First-principles data

Within DFT (PBEsol), Cl6 K2 Pb1 Sn1 (space group R3) is found to have a volume of 31.8 Å³/atom. Ti2Se (space group P63/mmc) was studied in LAK, where its volume equals 18.2 Å³/atom. In the lab, Ti2Se (Pnnm) shows a volume of 16.46 Å³/atom (diffraction). Within HISS, Ti4Ru4C3N (space group I4mm) is found to have a volume of 11.0 Å³/atom. Within HSE12s, Ag2 Cu1 Mg1 (space group I4/mmm) (biaxial ε∥ = -2.4%, (110) plane) is found to have a volume of 16.2 Å³/atom.